{"compound": "ZrHfSr2O6", "space_group": "Amm2, #38", "system": "at 12 GPa", "method": "HSE06@PBE", "theoretical minimum vertical band gap [eV]": 5.744}
{"compound": "InSbSeTe2", "system": "free-standing 2D crystal", "method": "rSCAN", "theoretical minimum vertical band gap [eV]": 0.940}
{"compound": "Zn2MgO3", "space_group": "Cm, #8", "system": "ordered, space group Cm, 50% unlike pairs", "method": "DFT-LDA", "theoretical minimum vertical band gap [eV]": 1.634, "experiment": "Zn2MgO3 (alloy, P63mc): band gap 3.99 eV (film, optical transmission)"}
{"compound": "Hf2Y2O5Se2", "space_group": "I4/mmm, #139", "system": "at 4 GPa", "method": "DFT (PBEsol)", "theoretical minimum vertical band gap [eV]": 1.890}
{"compound": "Zn2Na2CSe", "space_group": "P4mm, #99", "system": "uniaxial strain ∥ [001]: +2.4%", "method": "vdW-DF-cx", "theoretical minimum vertical band gap [eV]": 0.724}
{"compound": "wurtzite GaAs", "system": "using the AlAs cell parameters", "method": "HSE06 hybrid DFT", "theoretical minimum vertical band gap [eV]": 1.077, "experiment": "unstrained GaAs (F-43m): band gap 1.43 eV (bulk)"}
{"compound": "θ-Al2O3", "space_group": "C2/m, #12", "system": "+2% biaxial strain parallel to (001)", "method": "HSE06@PBE", "theoretical minimum vertical band gap [eV]": 6.174, "experiment": "unstrained Al2O3 (α, R-3c): band gap 8.7 eV (single crystal)"}
{"compound": "zinc-blende MgSe", "method": "DFT-LDA", "theoretical minimum vertical band gap [eV]": 2.547, "experiment": "band gap 4.0 eV (zincblende)"}
{"compound": "Nb2O5", "space_group": "I4/mmm, #139", "method": "DFT (PBE)", "theoretical minimum vertical band gap [eV]": 1.040, "experiment": "Nb2O5 (orthorhombic, Pbam): band gap 3.5 eV"}
{"compound": "ordered Hf0.5Zr0.5O2", "space_group": "P-4m2, #115", "method": "LDA+U", "theoretical minimum vertical band gap [eV]": 4.272}
{"compound": "Si3Ge3N8", "space_group": "P-6", "method": "r2SCAN+rVV10", "theoretical minimum vertical band gap [eV]": 3.725}
{"compound": "Al3Ga3NAs5", "space_group": "Pmm2, #25", "system": "(001) biaxial strain, ε∥ = +1.6%, ε⊥ = 0", "method": "HSE06@PBE", "theoretical minimum vertical band gap [eV]": 1.138}
{"compound": "ordered Ge0.2Si0.8", "space_group": "R3m, #160", "system": "uniaxial ε_[0001] = +3%, ε⊥ = 0", "method": "GFN1-xTB (tight binding)", "theoretical minimum vertical band gap [eV]": 0.958}
{"compound": "Ti2SrBaO6", "space_group": "P4/mmm, #123", "system": "applied [110]–[001] shear of +1.5%", "method": "GLLB-SC", "theoretical minimum vertical band gap [eV]": 3.972, "experiment": "Ti2SrBaO6 (alloy, Pm-3m): smallest direct gap 3.96 eV (film, optical transmittance)"}
{"compound": "Si5GeN8", "space_group": "Pm", "system": "+3% biaxial strain in the (001) plane", "method": "HSE06@PBE", "theoretical minimum vertical band gap [eV]": 5.385}
{"compound": "GeCO4", "space_group": "C2, #5", "method": "HSEsol", "theoretical minimum vertical band gap [eV]": 4.460}
{"compound": "Pd2NaO3", "space_group": "R-3m, #166", "method": "RPBE", "remark": "doubtful: the gap is so narrow that the bands may be crossed or inverted", "theoretical minimum vertical band gap [eV]": 0.346}
{"compound": "TaBiBa2O6", "space_group": "Amm2, #38", "method": "DFT (PBEsol)", "theoretical minimum vertical band gap [eV]": 0.861, "experiment": "TaBiBa2O6 (R-3): band gap 3.2 eV (film, 40 nm, optical absorption)"}
{"compound": "BaSrHfTiO6", "space_group": "F-43m", "method": "DFT (PBE)", "theoretical minimum vertical band gap [eV]": 2.549}
{"compound": "GaN", "system": "-3% biaxial strain parallel to (11-20)", "method": "DFT-LDA", "theoretical minimum vertical band gap [eV]": 1.913, "experiment": "unstrained GaN (P63mc): band gap 3.4 eV (bulk)"}
{"compound": "AlLa5O9", "space_group": "P3m1, #156", "method": "PBE0@PBE", "theoretical minimum vertical band gap [eV]": 4.718}
{"compound": "GeSn2S3Se3", "space_group": "Cm, #8", "system": "using the ZrSn2S3Se3 cell parameters", "method": "optB88-vdW", "theoretical minimum vertical band gap [eV]": 0.444}
{"compound": "InSc2YN4", "space_group": "P4mm, #99", "system": "-1.5% biaxial strain parallel to (001)", "method": "DFT (PBE)", "theoretical minimum vertical band gap [eV]": 0.394}
{"compound": "SnHfZn4O8", "space_group": "P2/m, #10", "system": "using the Cd4HfSnO8 cell parameters", "method": "PBE0@PBE", "theoretical minimum vertical band gap [eV]": 3.594}